DFT results

AlAs2In2Sb (Imm2), under uniaxial strain of +1% in the [001] direction; PBE+D3; E_strain: 0.405 meV atom⁻¹; axial stress under uniaxial loading (tensile positive): 0.474 GPa
Ca3LaSi8 (P-4m2), on the lattice of Ca3LaGe8; r²SCAN (remark: doubtful); density of states within about 0.4 eV of the Fermi energy: 0.306 states/eV per atom
chalcopyrite AlCuTe2, under uniaxial strain of +2.4% in the [110] direction; GGA-PBEsol (remark: without LO-TO splitting); top zone-centre optical mode: 317 cm⁻¹
Co3NiSi4 (cobalt nickel silicide) (R3), pressurized to 4 GPa; GFN1-xTB (tight binding); cell volume per atom: 11 A^3/atom
CaFeO2 (calcium iron oxide) (P4/mmm); GGA-PBE; cell volume per atom: 12 A^3/atom; vs measured: volume = 12.69 Å³/atom (diffraction)
ordered BaZr0.5Ti0.5O3 (Pmm2), shear strain of +2.25% between the [001] and [100] directions; GGA-PBE (remark: doubtful: the cells may differ in a second way, such as a distortion that only some of them made, so their differences needn't come from the stated change); me*: 0.73 m_e
Mg2CdSnO4 (magnesium cadmium tin oxide) (Pm); rev-vdW-DF2; lowest ω_opt(Γ) (< 0 if imaginary): 85.41 cm⁻¹
ZnO (zinc oxide) (P42/mnm), under uniaxial strain of -1% in the [001] direction; RPBE; E_strain: 0.729 meV atom⁻¹; axial stress under uniaxial loading (tensile positive): -1.653 GPa
ordered Sn0.25Si0.75C (P-43m), uniaxial [111] strain of +1.6%, laterally clamped; DFT-LDA; total (electronic + ionic) dielectric constant: 12
MoCoB (molybdenum cobalt boride) (Pnma), -0.5% biaxial strain parallel to (010); LAK; cell volume per atom: 10 A^3/atom; vs measured: unstrained MoCoB (Pnma): volume = 10.39 Å³/atom (diffraction)
LaLuSc2O6 (lanthanum lutetium scandium oxide) (I-42m); SevenNet-0 (machine-learned potential); heat of formation: -3.4 eV/atom
NiAl intermetallic (R-3m), keeping the PtAl lattice; GGA-PBEsol; calculated band-gap energy: 0.0 eV; vs measured: unstrained NiAl (CsCl structure, Pm-3m): band gap = 0 eV (metallic, no gap)
scheelite O4SrW (I41/a), -3% biaxial strain parallel to (001); PET-OMAD-S (machine-learned potential); cell volume per atom: 14 A^3/atom
TaVC2 (tantalum vanadium carbide) (P4/mmm), pressurized to 5 GPa; GGA-PBEsol; density of states within about 0.2 eV of the Fermi energy: 0.481 states/eV per atom; ⟨vF⟩: 5.396 10⁵ m/s
SbScSeTe2, nanosheet; WC; calculated band-gap energy: 0.8 eV
ordered Sn0.1Ge0.1Si0.8 (R3m); GGA-PBE; cell volume per atom: 22 A^3/atom
BeZnSeTe (P3m1), +1.5% biaxial strain in the (0001) plane; GGA-PBEsol; strain component in the direction normal to (0001): -0.708 %
YAlO3 (yttrium aluminum oxide) (R-3c), +1% biaxial strain parallel to (0001); PET-MAD-S 1.6 (machine-learned potential); E_strain: 3.201 meV atom⁻¹; mean biaxial stress (tension positive): 4.965 GPa
ZrAg intermetallic (R-3m); EAM (force field); modulus of rigidity (Hill average): 27.91 GPa; VRH-averaged elastic modulus E: 77.13 GPa; structural energy difference relative to the P4/nmm form: 2.38 meV atom⁻¹; νH: 0.382; longitudinal sound velocity vl (polycrystalline): 4.242 km/s; transverse elastic wave velocity in the polycrystal: 1.856 km/s
t-HfO2; DFT-LDA; lowest ω_opt(Γ) (< 0 if imaginary): 110.1 cm⁻¹; mean high-frequency relative permittivity: 5.070; direction-averaged n(0): 2.252; birefringence Δn (ne − no): -0.085; vs measured: HfO2 (phase not stated): electronic permittivity = 4 (from refractive index squared), refractive index = 1.95 (infrared)
ordered W0.5Mo0.5SSe (P-6m2), -1% biaxial strain parallel to (0001); GW (G₀W₀@PBE); calculated min. direct gap: 1.669 eV; vs measured: W0.5Mo0.5SSe (alloy, P63/mmc): optical gap = 1.74 eV (nanostructure, UV-Vis absorbance)
CuInW2O8 (copper indium tungsten oxide) (C2/c); AM05; calculated min. direct gap: 0.706 eV
In5PAs4 (R3m), +1.12% shear strain between [11-20] and [1-100]; GGA-PBE; calculated band-gap energy: 0.0 eV
CsRbSnF6 (P3m1), +1% biaxial strain in the (10-10) plane; PBE0@PBE; calculated band-gap energy: 8.6 eV